Calculated properties

Calculations on La₃Rh₄Ge₄ [Immm] (pH: 0) with a Pourbaix diagram (r2SCAN, with tabulated energies of ions and oxides) yield a Pourbaix decomposition energy at pH 0 and 0.5 V of 2.37 eV/atom, a proportion of atoms other than O and H forming aqueous or gaseous species at 0.5 V and pH 0 of 64 % and a volume of oxygen-bearing solid decomposition products relative to the original volume at 0.5 V and pH 0 of 0.0.
Calculations on Ho₆RhSb₂ [P6̄2m] (pH: 0) with a Pourbaix diagram (r2SCAN+rVV10, with tabulated energies of ions and oxides) yield a Pourbaix decomposition energy at pH 0 and 0.5 V of 5.27 eV/atom, a proportion of atoms other than O and H forming aqueous or gaseous species at 0.5 V and pH 0 of 89 % and a volume of oxygen-bearing solid decomposition products relative to the original volume at 0.5 V and pH 0 of 0.0.